Calculated properties

chalcopyrite CdGeAs₂ (#122) / r2SCAN+D4 / computed band gap Eg: 0.17 eV [experiment: band gap = 0.53 eV]
rhombohedral Bi2Se3 (R-3m) / revPBE+D3 / computed band gap Eg: 0.16 eV [experiment: band gap = 0.27 eV (tetradymite, 298 K)]
half-Heusler HfPdSn / RPBE / computed band gap Eg: 0.37 eV
orthorhombic Tm₂ZnS₄ (#62) / r2SCAN+rVV10 (remark: 4f levels left out) / computed band gap Eg: 2.72 eV [experiment: band gap = 3.6 eV (olivine type)]
rhombohedral AgAsSe₂ (#166), geometry optimized with r2SCAN / HISS / computed band gap Eg: 0.62 eV [experiment: AgAsSe2 (rocksalt (B1), Fm-3m): band gap = 0.9 eV]
La3CuO2S3 (Pnma) / PBE0 / computed band gap Eg: 2.56 eV
alpha-Sn (#227) / HSE06 hybrid DFT / computed band gap Eg: 0.00 eV [experiment: band gap = 0.0 eV (α, 0 K)]
orthorhombic LaInO₃ (#62), geometry optimized with r2SCAN / PBE0 / computed band gap Eg: 5.03 eV
orthorhombic BiO(IO₃) (#29), geometry: r2SCAN-rVV10 / G₀W₀@HSE06 / computed band gap Eg: 4.23 eV [experiment: optical gap = 3.13 eV (orthorhombic, powder, 298 K, indirect, UV-vis diffuse reflectance)]
SmAlO₃ perovskite / LAK (remark: 4f levels left out) / computed band gap Eg: 5.19 eV
cubic YbB₆ (#221) / revTPSS / computed band gap Eg: 0.00 eV [experiment: band gap = 0.3 eV (approximate, between B 2p valence and Yb 5d conduction states)]
tetragonal CuAlTe₂ (#122), geometry: r2SCAN-rVV10 / an optimally tuned hybrid with spin-orbit coupling / computed band gap Eg: 2.20 eV [experiment: band gap = 2.06 eV]
9R-BaRuO₃ / MS2 / computed band gap Eg: 0.00 eV
orpiment (As₂S₃) (#14) / HSEsol / computed band gap Eg: 2.66 eV [experiment: band gap = 2.5 eV (monoclinic)]
shcherbinaite (V₂O₅), geometry: r2SCAN-rVV10 / LC-ωPBE / computed band gap Eg: 8.69 eV [experiment: optical gap = 2.3 eV (orthorhombic layered (Pmmn), single crystal, 300 K, transmission EELS)]
CdI2-type TiCl₂ / HSE06+D3 (remark: it relaxed far from the starting structure) / computed band gap Eg: 2.44 eV